formula; symmetry; case; experiment; method; remark; result
rhombohedral O1 Zr3; R-3c; under biaxial strain of +1% in the (11-20) plane; unstrained O1 Zr3 (R-3c): volume 17.83 Å³/atom (diffraction); DFT (PBEsol); -; volume 17.6 Å^3/atom
β-PbO; -; -; -; HSE06+BSE; -; median optical transition energy 4.606 eV
cubic Mn4 Mo1 Ti1; F-43m; -; -; DFT (r2SCAN); doubtful: the average over energy may be far from the value at the Fermi level itself, and can even change the other way; average DOS within approximately ±0.2 eV of the Fermi level 1.452 states/eV per atom
SbNO; I212121; -3% uniaxial strain along [001]; -; hybrid DFT (HSE06); -; "calculated minimum direct energy gap 2.915 eV; hole effective mass m_h* harmonically averaged over directions 3.341 m0; energy relative to the unstrained structure 1.111 meV per atom; uniaxial stress σ (positive in tension) -0.559 GPa"